DFT results

## rock-salt ScS in Fm-3m, +1.6% uniaxial strain along [001]
DFT (PBEsol) results
near-Fermi-level density of states (DOS, window half-width ≈ 0.2 eV): 0.515 states/eV per atom
mean Fermi velocity ⟨v_F⟩: 7.343 10⁵ m/s
ħω_p (directional average): 6.756 eV
Drude ħω_p (ab-plane component): 6.814 eV
unscreened plasma frequency along c: 6.638 eV
ρ × λ (directional average): 8.445 10⁻¹⁶ Ω m²

## AlB2-type zirconium diboride
DFT (PBEsol) results
C33: 450.4 GPa
C44: 262.7 GPa
Poisson's ratio (Voigt–Reuss–Hill average): 0.136
polycrystalline P-wave velocity: 9.607 km/s
v_t (polycrystal): 6.234 km/s
Debye temperature from elastic wave velocities: 942.1 K
expt.: C33 = 436.1 GPa (single crystal, 300 K), C44 = 247.5 GPa (single crystal, 300 K), Poisson's ratio = 0.14 (298 K), Debye temperature = 910 K